DFT results

Within PBE+D3(BJ), a sheet of Janus PtSSe (P3m1) (3 layers) (remark: doubtful) is found to have a WF of 5.59 eV.
The Zn_{Al} defect in trigonal In2AlAsSb2 (P3m1) (1 in 4) was studied in r2SCAN, where its DOS within ~0.4 eV of E_F equals 0.138 states/eV per atom.
Within RPBE, the monoclinic GaAl5P2As4(010) surface (Cm) (18.0 Å film) is found to have an electron affinity of 4.06 eV.
Within HSE06, the (110) surface of ZnTe (F-43m) (8.6 Å film) is found to have an electron affinity of 2.96 eV. Experiment gives ZnTe (zincblende, F-43m) an electron affinity of 3.53 eV.
Within r2SCAN, monoclinic Al2B4P3N3 (C2) is found to have a ΔH_f of -0.29 eV/atom.
A 2D sheet of rhombohedral GaS (R-3m) (3 layers) was studied in r²SCAN+D3(BJ), where its ionization potential equals 5.97 eV. As measured, GaS (P63/mmc) has an ionisation energy of 6.5 eV (ultraviolet photoemission in ultrahigh vacuum).
Within rev-vdW-DF2, a 2D sheet of hexagonal WS2 (P6_3/mmc) (2 layers) is found to have an electron affinity of 4.05 eV. Experimentally, WS2 (R3m) has an electron affinity of 3.62 eV (film, 1 layer, inverse photoemission with UPS).
Within r2SCAN, the orthorhombic CsYHgSe3(110) surface (Cmcm) (8.1 Å film) is found to have a mean nearest-neighbour (NN) spacing of 2.806 angstrom, a film thickness (nucleus to nucleus) of 7.675 angstrom and a closest atom–atom distance of 2.466 angstrom.
the 4H-Ge(10-10) surface (13.9 Å film, hydrogen-capped) was studied in r2SCAN, where its computed min. direct gap equals 0.842 eV.
Within r2SCAN, a 2D sheet of Sn3SSe5 (remark: doubtful) is found to have an ionization potential of 6.26 eV.
Within r2SCAN, Nb substituting for Ti in ZrTiO4 (C2/m) (1 in 6) is found to have a total spin magnetic moment of the cell of 1 μ_B and a largest single-site spin moment (m_max) of 0.242 μ_B.
LiSbTiSnO6 (R3) was studied in MACE-MPA-0 (machine-learned potential), where its ΔH_f equals -2.10 eV/atom.
Within r2SCAN, the In_{Ir} defect in tetragonal RuIrSi2 (P4/mmm) (1 in 8) (remark: doubtful: the cell's symmetry or starting geometry may have kept it from a lower structure) is found to have an average of the 14 shortest interatomic distances from the doping site of 2.840 angstrom and a change in average atomic volume of 2.570 %.
Within LDA, monoclinic Al5InGa2Te3Se5 (Pm) is found to have a hole conductivity effective mass (directional harmonic mean) of 0.320 m₀.
Within PET-MAD-S 1.6 (machine-learned potential), the (100) surface of TaNbN2 (Imm2) (8.9 Å film) is found to have an E_surf of 3.39 J/m2.
Within PET-OMat-S (machine-learned potential), the trigonal Ni2In3(0001) surface (P-3m1) (5.3 Å film) is found to have an E_surf of 0.86 J/m2.
The Ge_{W}^{0} defect (next to 2 Ge and 8 Si) in monoclinic NbW2GeSi5 (Cm) (27-atom cell, from the pure elements) was studied in PBE (remark: doubtful: it includes the strain energy of another functional's geometry), where its E_f equals 4.36 eV.
Within PBE, SnPbGeSiO8 (P2) is found to have a V/N of 11.2 Å3/atom.
rhombohedral Cr2FeCoO6 (R3) was studied in PET-OMat-S (machine-learned potential), where its V/N equals 9.9 Å3/atom.
The Au_{Pt} defect in pyrite-type PtSb2 (Pa-3) (1 in 8) was studied in PBEsol, where its energy of substitution equals 1.30 eV.
The (010) surface of HfTiO4 (P21/m) (5.5 Å film) was studied in HSEsol, where its computed min. direct gap equals 5.300 eV.
Within rev-vdW-DF2, the Li_{i}^{0} defect in 2H-WTe2 (P6_3/mmc) (24-atom cell, from the pure elements) is found to have an E_f of 0.08 eV.
Within SevenNet-l3i5 (machine-learned potential), ZrSiC2 (P63mc) (remark: without LO-TO splitting) is found to have a highest-frequency Γ mode without LO–TO splitting of 715 cm⁻¹.
Within WC, the (0001) surface of hexagonal diamond Si (P63/mmc) (6.4 Å film, hydrogen-capped) is found to have an ionization potential of 4.74 eV.